With DFT-PBEsol, we obtain for Nb3VN4 (R-3m) (P = 15 GPa) a DOS within ~0.2 eV of E_F of 0.547 states/eV per atom.

With PET-OMAD-S (machine-learned potential), we obtain for ordered Ga0.6Al0.4Sb0.8As0.2 (R3m) a lowest ω_opt(Γ) (< 0 if imaginary) of 33.37 cm^-1.

Calculations on SnIn (C2/m) with PBE+D3(BJ) yield a DOS within ~0.2 eV of E_F of 0.476 states/eV per atom and an average v_F of 13.00 10⁵ m/s.

With HSE06@PBE, we obtain for Bi2Mg2Ba (P-3m1) a calculated E_g (direct) of 1.337 eV.

With DFT-PBEsol, we obtain for Pb4Pt (Ccce) (at the lattice parameters of PtSn4) a mean nearest-neighbour distance of 2.772 angstrom and an average of the 2 shortest interatomic distances from the Pb site of 2.797 angstrom.

Experimentally, ScN (Fm-3m) has a Debye temperature of 721 K. Calculations on layered hexagonal ScN (wurtzite-type initial configuration) with DFT-PBE yield an isotropic aggregate V_S of 4.401 km/s and a θ_D from the mean sound velocity of 614.2 K.

Calculations on ZnN2O6 (Pa-3) ((110)-plane biaxial strain: -4.5%) with DFT-PBEsol yield an effective mass of electrons of 7.57 m_e.

Calculations on AuSn (P63mc) (at the lattice parameters of SnGe) with WC (remark: doubtful) yield a total density of states (TDOS) at E_F of 0.591 states/eV per atom and an average v_F of 6.950 10⁵ m/s.

With LDA (VWN), we obtain for Ni3Cu3Al2 (R-3m) a DOS within ~0.2 eV of E_F of 0.494 states/eV per atom.

Experiment gives unstrained SnS2 (P-3m1) a highest zone-centre phonon of 339 cm⁻¹ (single crystal, room-temperature far-infrared reflectivity). With PBEsol+D3(BJ), we obtain for berndtite (SnS2) (P-3m1) ((0001)-plane biaxial strain: +3%) (remark: without LO-TO splitting) a highest phonon wavenumber at q = 0 (without LO–TO splitting) of 314 cm^-1.

Calculations on Zn7S4Se3 (R3m) ((0001)-plane biaxial strain: -2.4%) with Stillinger-Weber (force field) yield an E(ε) − E(0) of 10.95 meV/atom and a ⟨σ_∥⟩ (tension positive) of -3.725 GPa.

Calculations on CSiO4 (P-3m1) with DFT (r2SCAN) yield a cell volume per atom of 13.7 Å^3/atom.

Experimentally, Na2SO4 (Fddd) has a volume of 12.67 Å³/atom (diffraction). With DFT-PBEsol, we obtain for thenardite (Na2SO4) (Fddd) a cell volume per atom of 12.8 Å^3/atom.

With PBE+D3(BJ), we obtain for 1T-HfSe2 (P-3m1) a bulk modulus K of 36 GPa.

Calculations on FeLiAs (P4/nmm) (at the lattice parameters of LiFeP) with DFT (r2SCAN) yield a mean nearest-neighbour distance of 2.375 angstrom and an average of the 4 shortest interatomic distances from the As site of 2.394 angstrom.

Calculations on AsAl2BN4 (Pm) ((001)-plane biaxial strain: +1.5%) with DFT-PBE yield a cell volume per atom of 10.0 Å^3/atom.

With revPBE, we obtain for InBeAs (P63/mmc) a formation energy from the elements of 0.00 eV per atom.

As measured, HfO2 (phase not stated) at ambient pressure has a band gap of 5.9 eV. With GW (G0W0 from PBE), we obtain for HfO2 (P42/nmc) (at 8 GPa) a calculated energy band gap of 6.27 eV.

When PbS (Fm-3m) is measured, the band gap is 0.41 eV (direct). Calculations on rock-salt PbS with GW (G0W0 from PBE) yield a calculated energy band gap of 0.67 eV.

Calculations on a sheet of Mg2SiSe6S (-0.75% biaxial strain in its plane) with hybrid DFT (HSE06) (remark: doubtful: the cells may differ in a second way, such as a distortion that only some of them made, so their differences needn't come from the stated change) yield a calculated E_g (direct) of 1.864 eV.

With DFT-PBEsol, we obtain for ZrTaWC3 (P-3m1) (-0.8% uniaxial strain along [1-100]) an a of 3.147 angstrom, a lattice parameter c of 15.53 angstrom, a D_calc of 12.21 g/cm3, a mean nearest-neighbour distance of 2.214 angstrom, a shortest center-to-vertex distance in the Ta coordination polyhedron of 2.216 angstrom and a maximum first-shell bond length around tantalum of 2.232 angstrom.

With MACE-MPA-0 (machine-learned potential), we obtain for Ni7Fe (Fm-3m) a formation energy from the elements of -0.03 eV per atom.

With DFT-PBE, we obtain for LaMoSb3 (Pbcm) a DOS within ~0.4 eV of E_F of 0.608 states/eV per atom.

Calculations on CuAgCo2 (P-6m2) with EAM (force field) yield a stiffness matrix element C44 of 41.31 GPa, a Hill-averaged Poisson ratio of 0.357, a polycrystalline longitudinal elastic wave velocity v_l of 4.655 km/s, an isotropic aggregate V_S of 2.194 km/s and a θ_D from the mean sound velocity of 312.4 K.

Calculations on ZnMg2STe2 (P3m1) with DFT-PBE yield a D_calc of 3.801 g/cm3, a mean nearest-neighbour distance of 2.603 angstrom, an a of 4.335 angstrom, a lattice parameter c of 10.77 angstrom and an average of the 4 shortest interatomic distances from the Mg site of 2.715 angstrom.

Calculations on SnCo2Au (P-6m2) with DFT (r2SCAN) (remark: doubtful: it includes the strain energy of another functional's geometry) yield a formation energy from the elements of 0.30 eV per atom.

With DFT (LDA), we obtain for YScN2 (P4/mmm) a VRH shear modulus G of 147.9 GPa, a polycrystalline Young's modulus (Hill) of 354.7 GPa, a stiffness matrix element C11 of 392.0 GPa, a stiffness matrix element C12 of 103.2 GPa, a stiffness matrix element C13 of 91.78 GPa and a stiffness matrix element C33 of 407.5 GPa.

With DFT-PBEsol, we obtain for Si5C4Ge (P3m1) a DOS within ~0.2 eV of E_F of 0.131 states/eV per atom.

Calculations on Hg2Sn2SeTe3 (P4/mmm) with DFT (r2SCAN) yield a DOS within ~0.2 eV of E_F of 0.349 states/eV per atom.

Calculations on VTa2Ti3N6 (Amm2) with DFT-PBE yield a cell volume per atom of 9.9 Å^3/atom.

With DFT (LDA), we obtain for GaSb (Pa-3) a DOS within ~0.4 eV of E_F of 0.183 states/eV per atom.

With DFT-PBE, we obtain for Al3PAs2 (Imm2) (P = 1.5 GPa) a cell volume per atom of 22.2 Å^3/atom.